Simulation summary

Task: estimate the DD-r2SCANH result for Li2TaBiO6 [R3].
Answer: computed largest gap near EF 3.561 eV and computed energy separation between the highest filled and lowest empty states 3.561 eV

Task: estimate the r²SCAN result for P at the Se position in Cu2InAlS2Se2 [#5] (1/10 substitution) (remark: doubtful: the cells may be in different spin or electronic states, so their differences needn't come from the stated change).
Answer: computed largest gap near EF 0.987 eV and computed energy separation between the highest filled and lowest empty states 0.000 eV

In the lab, CdTe (P63mc) shows a band gap of 1.47 eV (film, UV-Vis absorption).
Task: estimate the HSE06 result for Hg at the Cd position in hexagonal CdTe (1/18 substitution).
Answer: computed largest gap near EF 1.435 eV and computed energy separation between the highest filled and lowest empty states 1.435 eV

In the lab, undoped MgSiO3 (enstatite, Pbca) shows a band gap of 8.8 eV (300 K, normal-incidence specular reflectance).
Q: What does HSE06 give for Au at the Si position in ilmenite-type MgSiO3 (doped with 25% gold)?
A: The computed largest gap near EF is 2.194 eV, the computed energy separation between the highest filled and lowest empty states is 1.970 eV, the M_tot per cell is 1 μB and the largest atomic spin magnetic moment is 0.394 μB.

Task: estimate the HSE06 result for S substituting for P (site 2 of 3) in In5GaP6 [P1] (1 in 18).
Answer: computed largest gap near EF 1.292 eV and computed energy separation between the highest filled and lowest empty states 0.000 eV

Task: estimate the LDA result for a neutral As vacancy in SrAsH [P21/m] (48-atom cell).
Answer: computed largest gap near EF 0.641 eV and computed energy separation between the highest filled and lowest empty states 0.000 eV

Q: What does r²SCAN give for Co at the Tl position in Na2YTlBr6 [#146] (1/4 substitution)?
A: The computed largest gap near EF is 1.493 eV and the computed energy separation between the highest filled and lowest empty states is 1.493 eV.

Q: What does PBE0 give for BaSr3O4 [Pm-3m]?
A: The computed largest gap near EF is 4.665 eV and the computed energy separation between the highest filled and lowest empty states is 4.665 eV.

Task: estimate the HSE06 result for a neutral Ba interstitial in Ba4PtO6 [R-3c] (44-atom cell).
Answer: computed largest gap near EF 2.336 eV, computed energy separation between the highest filled and lowest empty states 2.336 eV, M_tot per cell 2 μB and largest atomic spin magnetic moment 0.490 μB

Experimentally, Hg2TeBr3 (P21/c) has a band gap of 2.03 eV (optical absorption edge).
Task: estimate the DD-r2SCANH result for Hg2TeBr3 [#14].
Answer: computed largest gap near EF 3.176 eV and computed energy separation between the highest filled and lowest empty states 3.176 eV

Task: estimate the LDA result for GeSi5C5Sn [#143].
Answer: computed largest gap near EF 1.734 eV and computed energy separation between the highest filled and lowest empty states 1.734 eV

Q: What does HSE06 give for Se at the Cl position (2-fold site) in tetragonal perovskite CsSrCl3 (1/18 substitution)?
A: The computed largest gap near EF is 3.216 eV, the computed energy separation between the highest filled and lowest empty states is 1.688 eV, the M_tot per cell is 1 μB and the largest atomic spin magnetic moment is 0.755 μB.

Task: estimate the GW (G₀W₀@r2SCAN) result for a neutral vacancy on the O sublattice (site 4 of 8) in Cd4Sn5GeO16 [#2] (simulation box of 52 atoms).
Answer: computed largest gap near EF 2.260 eV and computed energy separation between the highest filled and lowest empty states 2.260 eV

Task: estimate the HSE06+D3(BJ) result for a neutral Te interstitial in Hf4Se5Te3 [#6] (simulation box of 24 atoms).
Answer: computed largest gap near EF 0.640 eV and computed energy separation between the highest filled and lowest empty states 0.640 eV

Task: estimate the PBEsol result for Al at the Cd position in BeCdSi2As4 [#82] (1/4 substitution).
Answer: computed largest gap near EF 0.896 eV and computed energy separation between the highest filled and lowest empty states 0.000 eV

Q: What does HSE06 give for a neutral In antisite on the Sc site (site 4 of 4) in YSc4InN6 [#156] (simulation box of 36 atoms)?
A: The computed largest gap near EF is 1.715 eV and the computed energy separation between the highest filled and lowest empty states is 1.715 eV.

Q: What does HSE06 give for a neutral vacancy on the As sublattice (site 1 of 3) in Ga9NAs8 [#157] (simulation box of 36 atoms)?
A: The computed largest gap near EF is 0.312 eV.

Task: estimate the HSE06 result for Sn at the Sb position (site 2 of 2) in Al5As2Sb3 [#8] (1/9 substitution) (remark: doubtful).
Answer: computed largest gap near EF 0.576 eV, M_tot per cell 0.500 μB and largest atomic spin magnetic moment 0.085 μB

Task: estimate the HISS result for Al substituting for Ga in CrGaSe3 [P-1] (1 in 6).
Answer: computed largest gap near EF 1.724 eV, computed energy separation between the highest filled and lowest empty states 1.724 eV, M_tot per cell 18 μB and largest atomic spin magnetic moment 3.189 μB

Q: What does PBEsol give for BaBF5 [#31]?
A: The computed largest gap near EF is 7.810 eV and the computed energy separation between the highest filled and lowest empty states is 7.810 eV.

Task: estimate the r²SCAN result for MgAuF5 [#2].
Answer: computed largest gap near EF 2.826 eV and computed energy separation between the highest filled and lowest empty states 2.772 eV

Q: What does r²SCAN give for Te at the Cu position in Cu2HgSiS4 [#31] (1/8 substitution)?
A: The computed largest gap near EF is 1.167 eV and the computed energy separation between the highest filled and lowest empty states is 0.000 eV.

Q: What does rSCAN give for a neutral Ge vacancy in SnGe2SiO8 [Cmmm] (24-atom cell)?
A: The computed largest gap near EF is 2.372 eV and the computed energy separation between the highest filled and lowest empty states is 0.000 eV.

Q: What does r²SCAN give for Bi at the Te position in AgCuAl2Te4 [#82] (1/16 substitution)?
A: The computed largest gap near EF is 1.230 eV and the computed energy separation between the highest filled and lowest empty states is 0.000 eV.